{"formula": "MnGaAlTe₃Se", "sg": "Pmn2₁", "xc": "r2SCANh", "heat of formation [eV atom⁻¹]": -0.66}
{"formula": "K₃Na₂Sr₃Nb₄Mo₄O₂₄", "sg": "C2", "case": "double counting: following, bands: pbesol, kelvin: 600", "xc": "PBEsol+DMFT at 600 K", "smaller of the magnetic-ion shares of the valence and conduction band edge states in DMFT, taken as 0 when no gap exists or a wide band sets it [%]": 0.00}
{"formula": "Ru₃Ge", "sg": "P2₁", "xc": "r2SCAN", "heat of formation [eV atom⁻¹]": -0.09}
{"formula": "wurtzite-derived beta-CuGaO₂", "xc": "HSE06", "calculated band gap [eV]": 1.55, "experimental value": "optical gap = 1.47 eV (at an unstated temperature, by diffuse reflectance, on a powder)"}
{"formula": "Ba₅GeN₂", "sg": "Pm", "xc": "r2SCAN", "magnetization M [μ_B/atom]": 0.00}
{"formula": "BiCuInSe₄", "sg": "I4̄m2", "xc": "r2SCAN+rVV10", "density [g/cm^3]": 6.86, "energy above the convex hull of competing phases [meV per atom]": 214, "atomisation energy per atom [eV atom⁻¹]": 3.13, "electronic density of states at the Fermi level N(EF) [per eV per atom]": 0.57}
{"formula": "BiFeInTe₄", "sg": "Pc", "xc": "r2SCAN+rVV10", "atomic volume [Å^3/atom]": 32.3}
{"formula": "Ba₂Ag₂WTe₅", "sg": "P1̄", "xc": "r2SCAN", "heat of formation [eV atom⁻¹]": -0.86}
{"formula": "Y₂Zr₅O₁₀N₂", "sg": "P1̄", "xc": "HSE06", "calculated band gap [eV]": 4.26}
{"formula": "FeTe", "sg": "P63/mmc", "case": "double counting: fixed, bands: pbesol, kelvin: 600", "xc": "PBEsol+DMFT at 600 K with a fixed double counting, paramagnetic", "DMFT bandgap Eg in the PM phase [eV]": 0.0, "largest PM-state long-lived site magnetic moment along one axis calculated with DMFT [μB]": 2.34, "largest unscreened (instantaneous) local moment along one axis within DMFT [μB]": 2.62}
{"formula": "Mg3Be4As4Se", "sg": "R-3m", "xc": "r2SCAN+rVV10", "atomic volume [Å^3/atom]": 16.5}
{"formula": "Sr₃PbPoTe₃", "sg": "Pm3̄m", "xc": "r2SCAN+rVV10", "atomic volume [Å^3/atom]": 37.1}
{"formula": "GeSe", "sg": "P213", "xc": "AFQMC on the volume (with the RPA's size correction and r2SCAN's curve)", "V0 (AFQMC) [Å^3/atom]": 25.46, "bulk modulus from auxiliary-field quantum Monte Carlo [GPa]": 21, "experimental value": "GeSe (Pnma): volume = 22.91 Å³/atom (diffraction), bulk modulus = 37.9 GPa"}
{"formula": "inverse spinel MgAl₂O₄", "sg": "P4₁22", "case": "NM calculation", "xc": "HSE06", "heat of formation [eV atom⁻¹]": -3.08, "experimental value": "MgAl2O4 (Fd-3m): formation enthalpy = -2299.9 kJ/mol (298 K)"}
{"formula": "GaTi₈N₄", "sg": "I4/m", "xc": "r2SCAN", "heat of formation [eV atom⁻¹]": -1.38}
{"formula": "SrSiN2", "sg": "P21/c", "xc": "r2SCAN+rVV10", "heat of formation [eV atom⁻¹]": -1.46}
{"formula": "Ti3N", "sg": "P-31c", "xc": "r2SCAN", "heat of formation [eV atom⁻¹]": -1.06}
{"formula": "Sr₄Fe₆O₁₂Te", "sg": "I4̄3m", "xc": "r2SCAN", "calculated band gap [eV]": 2.47}
{"formula": "Tl₄TiO₄", "sg": "P2₁/m", "xc": "r2SCAN", "density [g/cm^3]": 7.93, "energy above the convex hull of competing phases [meV per atom]": 11, "atomisation energy per atom [eV atom⁻¹]": 4.30}
{"formula": "MnSc₂HfSe₆", "sg": "P2/c", "xc": "r2SCAN+rVV10", "maximum local magnetic moment [μB]": 4.34, "saturation magnetization [T]": 0.00, "energy of the lowest non-ferromagnetic order relative to the ferromagnetic state [meV per magnetic atom]": -13}
{"formula": "Hf₃S₅", "sg": "P1̄", "xc": "r2SCAN+rVV10", "density [g/cm^3]": 7.01, "energy above the convex hull of competing phases [meV per atom]": -3, "atomisation energy per atom [eV atom⁻¹]": 6.23, "electronic density of states at the Fermi level N(EF) [per eV per atom]": 0.26}
{"formula": "NaNiO₂", "sg": "P3₁21", "case": "(112̄2) surface", "xc": "r2SCAN", "remark": "may be polar", "surface energy per unit area [J m⁻²]": 0.90}
{"formula": "Ba2V2O5", "sg": "P4/mmm", "xc": "r2SCAN", "magnetization M [μ_B/atom]": 0.00}
{"formula": "Cu5MnO4", "sg": "P21/c", "xc": "r2SCAN+U", "magnetization M [μ_B/atom]": 0.00}